{"formula": "Fe2Co5Ni", "sg": "P4/mmm", "case": "+2% uniaxial strain along [001]", "xc": "PET-OMat-S (machine-learned potential)", "volume [Å³ per atom]": 11.1}
{"formula": "Ni4MgPb", "sg": "P-6m2", "case": "at 10 GPa", "xc": "revPBE", "volume [Å³ per atom]": 13.6}
{"formula": "YPt2CdP", "sg": "P4/nmm", "xc": "r²SCAN", "volume [Å³ per atom]": 19.4}
{"formula": "Ga7 P3 Sb4", "sg": "Imm2", "xc": "PET-OMat-S (machine-learned potential)", "volume [Å³ per atom]": 25.9}
{"formula": "MgZnSi2O6", "sg": "Cm", "case": "+0.5% biaxial strain in the (100) plane", "xc": "LDA", "volume [Å³ per atom]": 9.8}
{"formula": "Cd5 S2 Se1 Te2", "sg": "I-4m2", "xc": "PBE", "volume [Å³ per atom]": 30.7}
{"formula": "ordered FeS0.25Te0.75", "sg": "Pmm2", "case": "(100)-plane biaxial strain: +2%", "xc": "PET-OMat-S (machine-learned potential)", "volume [Å³ per atom]": 22.5}
{"formula": "Nb1 Ni9 Ta1 Ti1", "sg": "P4mm", "xc": "MACE-MPA-0 (machine-learned potential)", "volume [Å³ per atom]": 12.3}
{"formula": "Hf1 O3 Sr1", "sg": "P4mm", "case": "under an applied pressure of 10 GPa", "xc": "PET-OMAD-S (machine-learned potential)", "volume [Å³ per atom]": 13.0}
{"formula": "Ge2 Hf1", "sg": "Cmcm", "experiment": "volume 18.03 Å³/atom (diffraction)", "xc": "r²SCAN", "volume [Å³ per atom]": 17.7}
{"formula": "clinoenstatite (MgSiO3)", "sg": "P2_1/c", "case": "(010)-plane biaxial strain: +0.8%", "experiment": "unstrained MgSiO3 (P21/c): volume 10.61 Å³/atom (diffraction)", "xc": "rigid-ion Morse (force field)", "volume [Å³ per atom]": 10.8}
{"formula": "rhombohedral LaGaO3", "sg": "R-3c", "experiment": "volume 11.91 Å³/atom (diffraction)", "xc": "SevenNet-l3i5 (machine-learned potential)", "volume [Å³ per atom]": 12.2}